Within HSE12s+SOC, Au2BiIn [Pm] (at 8 GPa) is found to have a computed electronic band gap of 0.00 eV.

GaAl4PAs4 [Imm2] (at 6 GPa) was studied in PBEsol, where its V/N equals 20.8 Å³/atom.

Within PBEsol+D3, BSiPN4 [R3] is found to have an enthalpy of formation of -1.10 eV atom⁻¹.

ordered TaGe0.25Sn0.75 [Cm] was studied in PBEsol, where its V/N equals 18.9 Å³/atom.

Within HSE06, HgTi8 [I4/mmm] is found to have an enthalpy of formation of -0.02 eV atom⁻¹.

Within HSE06, ordered LiIn0.5Ga0.5O2 [I-4] (at 12 GPa) is found to have a cell parameter a of 4.321 angstrom, a c-axis length of 9.049 angstrom, a D_calc of 5.158 g/cc, an average nearest-neighbor distance ⟨d_NN⟩ of 1.866 angstrom, a shortest O–neighbor distance in the first coordination shell of 1.829 angstrom and a longest center-to-vertex distance in the O coordination polyhedron of 2.017 angstrom.

Within r²SCAN, Al2Si2O7 [C2/m] is found to have an enthalpy of formation of -3.12 eV atom⁻¹. Experiment gives Al2Si2O7 (metakaolinite) a formation enthalpy of -792.7 kcal/mol (298 K).

ordered Sc0.5Al0.5N [P-4m2] (at 1.5 GPa) was studied in GW (G₀W₀@PBE), where its computed E_g^dir equals 4.192 eV.

Ge2LaNbO8 [I-4] was studied in LDA (remark: doubtful: it includes the strain energy of another functional's geometry), where its enthalpy of formation equals -2.61 eV atom⁻¹.

BaRh2GeP [I4mm] was studied in PBEsol, where its ρ_0λ within the basal plane equals 17.01 10⁻¹⁶ Ω m², its product of resistivity and electron mean free path along the c direction equals 24.32 10⁻¹⁶ Ω m², its VRH Poisson's ratio equals 0.259, its longitudinal sound speed in the polycrystalline material equals 4.518 km/s, its aggregate shear-wave velocity V_S equals 2.575 km/s and its Debye temperature Θ_D from the average sound velocity equals 313.3 K.

Within r2SCAN+D3(BJ)-ATM, BaCaOsO6 [P3] is found to have an electron band mass of 1.38 m_0.

Within r²SCAN, ordered Mg0.75Zn0.25S0.25Te0.75 [R3m] is found to have an electron band mass of 0.22 m_0.

Ag2BeS4Ti [I-42m] (-3% uniaxial strain along [100], other dimensions held) was studied in PET-OMat-S (machine-learned potential) (remark: without LO-TO splitting), where its highest phonon wavenumber at q = 0 (without LO–TO splitting) equals 492 1/cm.

Mg3Zn4O7 [R3m] (+3% biaxial strain in the (0001) plane) was studied in r²SCAN, where its wavenumber of the lowest-lying optical phonon at the Brillouin zone centre (negative if imaginary) equals 51.30 1/cm, its mean electronic dielectric constant ε_∞ equals 3.690 and its directionally averaged long-wavelength refractive index equals 1.921.

Within HISS, MoNi2 [Cmcm] is found to have a computed electronic band gap of 0.00 eV.

Within r²SCAN, GaLiS2 [I-42d] (remark: doubtful: two programs disagree under PBEsol) is found to have a V/N of 20.0 Å³/atom. In the lab, GaLiS2 (Pna21) shows a volume of 19.90 Å³/atom (diffraction).

Within r²SCAN, MoN2Zr [Amm2] is found to have a D_calc of 8.021 g/cc, an average nearest-neighbor distance ⟨d_NN⟩ of 2.184 angstrom, a cell parameter a of 2.969 angstrom, a lattice parameter b of 5.777 angstrom, a c-axis length of 10.39 angstrom and an average nearest-neighbor distance at the 6-coordinate Zr site of 2.283 angstrom.

Within rVV10, ordered Ti2Ta0.5Nb0.5Mo3 [Cm] is found to have a computed electronic band gap of 0.00 eV.

B2NP [I-42d] (-3.6% biaxial strain in the (001) plane) was studied in r²SCAN, where its strain perpendicular to the (001) plane equals 1.707 %.

Within PBEsol, O4Y2Zn [Fd-3m] is found to have a mean electronic dielectric constant ε_∞ of 4.274, a directionally averaged long-wavelength refractive index of 2.067 and an optical anisotropy Δn (n_e − n_o) of 0.000.

Within r²SCAN, Sn3Ge4C [P3m1] (at 6 GPa) is found to have a wavenumber of the lowest-lying optical phonon at the Brillouin zone centre (negative if imaginary) of 14.94 1/cm.

Within HSE06, Ga2IrRu [Fm-3m] is found to have a V/N of 13.5 Å³/atom.

Within HLE16, GeMgO6Sc2 [R-3] is found to have an electron band mass of 1.54 m_0.

Within mBEEF, ordered In0.75Ga0.25P0.5As0.5 [P3m1] is found to have a V/N of 25.9 Å³/atom.

Within evGW0@r2SCAN, BaO6SnTe [P-6c2] is found to have a computed electronic band gap of 5.37 eV.

Within r²SCAN, Nb2CrMn [Fm-3m] (remark: without LO-TO splitting) is found to have a highest phonon wavenumber at q = 0 (without LO–TO splitting) of 269 1/cm.

PtSr2Zn [R3m] was studied in LDA, where its V/N equals 30.1 Å³/atom.

Within r2SCANh, Ba3SiO [Imma] (at 4.5 GPa) is found to have a computed electronic band gap of 0.43 eV. When Ba3SiO (orthorhombic inverse perovskite, Pnma) at ambient pressure is measured, the band gap is 0.62 eV (ceramic, 300 K, diffuse reflectance).

Within LDA, WMoIrCo [Pmmm] (on the lattice of WMoIrPt) is found to have a DOS within ~0.2 eV of E_F of 0.695 states/eV per atom, an average Fermi velocity of 4.997 10⁵ m/s and a largest local magnetic moment (spin contribution) of 0.000 Bohr magnetons.

Ca2Co4B4ON [Cmmm] (-2.4% uniaxial strain along [100]) was studied in CHGNet 0.3.0 (machine-learned potential), where its V/N equals 10.5 Å³/atom.

ordered Ta0.75Nb0.25W0.5Mo0.5 [Pmm2] was studied in HSE06 (remark: doubtful: it includes the strain energy of another functional's geometry), where its enthalpy of formation equals -0.14 eV atom⁻¹.

Sr2Se3 [I41md] was studied in r²SCAN, where its enthalpy of formation equals -1.78 eV atom⁻¹.